## FeAl in Pm-3m
MS2 results
atomic volume: 11.7 Å3/atom
lab value: volume = 12.32 Å³/atom (diffraction)

## zirconium tin carbide MAX phase
revPBE results
atomic volume: 18.4 Å3/atom

## hexagonal iron germanide in P6/mmm
r2SCAN+D3 results
atomic volume: 14.4 Å3/atom
lab value: FeGe (P213): volume = 12.89 Å³/atom (diffraction)

## B11 Li6 O22 Rb5 in C2
MS2 results
atomic volume: 12.4 Å3/atom
lab value: volume = 12.34 Å³/atom (153 K, diffraction)

## OsAl2 in I4/mmm
LDA results
atomic volume: 13.5 Å3/atom

## cobalt triantimonide skutterudite
r2SCAN-L results
atomic volume: 23.6 Å3/atom
lab value: volume = 23.05 Å³/atom (diffraction)

## Cl1 O8 Pb2 Se2 V1 in P21
optB88-vdW results
atomic volume: 15.9 Å3/atom
lab value: volume = 15.75 Å³/atom (293 K, diffraction)

## Na2Zn3(SeO3)4 in C2/c
PBE+D3 results
atomic volume: 14.3 Å3/atom
lab value: volume = 14.16 Å³/atom (293 K, diffraction)

## LaB6 in Pm-3m
revTPSS results
atomic volume: 10.1 Å3/atom
lab value: volume = 10.26 Å³/atom (diffraction)

## Cu1 Mg2 in Fddd
B3LYP results
atomic volume: 18.5 Å3/atom
lab value: volume = 18.22 Å³/atom (diffraction)

## β-strontium cyanamide in R-3m
AM05 results
atomic volume: 17.1 Å3/atom
lab value: volume = 17.12 Å³/atom (293 K, diffraction)

## α-manganese(III) oxide in Pbca
r2SCANh results
atomic volume: 10.4 Å3/atom
lab value: volume = 10.43 Å³/atom (diffraction)

## Nb3Br8 in R-3m
revPBE+D3 results
atomic volume: 24.6 Å3/atom
lab value: volume = 25.64 Å³/atom (diffraction)

## Ag (silver)
r2SCAN, at 300 K with vibrations results
atomic volume: 17.6 Å3/atom
lab value: volume = 17.06 Å³/atom (diffraction)

## Ga1 Zr2 in I4/mcm
vdW-DF3-opt2 results
atomic volume: 20.0 Å3/atom
lab value: volume = 20.39 Å³/atom (diffraction)

## B1 In2 O12 P3 in P63/m
BEEF-vdW results
atomic volume: 13.1 Å3/atom
lab value: volume = 12.42 Å³/atom (293 K, diffraction)